formula & space group & system & functional & result & experimental value \\
\hline
NiPt & Amm2, no. 38 & +1% uniaxial strain along [001] & CHGNet 0.3.0 (machine-learned potential) & cell volume per atom 13.4 A^3/atom & - \\
rock-salt sodium chloride & Fm-3m, no. 225 & +0.75% biaxial strain in the (110) plane & GGA-PBEsol & frequency of the lowest Γ-point optical mode (negative values denote imaginary frequencies) 156.3 cm-1; orientationally averaged electronic relative permittivity ε$_{r}$,∞ 2.560; long-wavelength refractive index n$_{∞}$ averaged over polarisation directions 1.600 & unstrained NaCl (Fm-3m): refractive index 1.5443 (visible light); unstrained NaCl (NaCl structure, Fm-3m): electronic permittivity 2.25 (square of refractive index) \\
TaCrIr$_{6}$ & P4/mmm, no. 123 & - & SevenNet-l3i5 (machine-learned potential) & elastic tensor component C$_{44}$ 171.8 GPa; isotropic Poisson ratio (VRH) 0.308; longitudinal sound velocity v$_{l}$ (polycrystalline) 5.090 km/s; aggregate shear-wave velocity V$_{S}$ 2.680 km/s; Θ$_{D}$ (elastic) 365.5 K & - \\
Zn$_{3}$Hg$_{5}$Se$_{4}$Te$_{4}$ & Cm, no. 8 & P1 order with 58% unlike pairs & r²SCAN & E$_{form}$ -0.36 eV atom⁻¹ & - \\
gallium(III) selenide & P6$_{1}$, no. 169 & +1% biaxial strain in the (10-10) plane & B1WC & calculated E$_{g}$ (direct) 1.858 eV & unstrained Ga2Se3 (α, sphalerite, F-43m): smallest direct gap 2.1 eV \\
CaIn$_{2}$Te$_{4}$ & I422, no. 97 & -4.5% biaxial strain in the (001) plane, other dimensions held & GGA-PBEsol & hole eff. mass (directional harmonic avg.) 0.367 m0; energy difference ΔE with respect to the unstrained lattice 32.12 meV atom⁻¹; average in-plane stress (tensile positive) -3.787 GPa & - \\
magnesium telluride & P4$_{2}$/mnm, no. 136 & +1% uniaxial strain along [100] & r²SCAN & cell volume per atom 35.2 A^3/atom & unstrained MgTe (P63mc): volume 32.42 Å³/atom (diffraction) \\
Pb$_{2}$MgZnS$_{4}$ & Pm, no. 6 & - & r²SCAN & hole eff. mass (directional harmonic avg.) 0.885 m0 & - \\
CsRb2Ag3As2 & R-3m & - & vdW-DF-cx & hole eff. mass (directional harmonic avg.) 0.805 m0 & - \\
Ba$_{3}$In$_{2}$O$_{6}$ & I4/mmm, no. 139 & +1.5% uniaxial strain along [100], other dimensions held & GGA-PBEsol & calculated bandgap energy 0.93 eV & unstrained Ba3In2O6 (tetragonal, I4/mmm): band gap 2.8 eV (powder) \\
TiSnSe$_{4}$ & Imm2, no. 44 & - & HSE06 & calculated bandgap energy 0.74 eV & - \\
Nb3MoN4 & P-6m2 & +0.5% biaxial strain in the (0001) plane & r²SCAN & a-axis length 2.969 Å; c-axis length 11.09 Å; calculated density 8.446 g/cm3; mean distance to the closest neighbouring atom 2.196 Å; minimum first-shell distance around Mo 2.177 Å; longest Mo–X distance (X = first-shell neighbor) 2.177 Å & - \\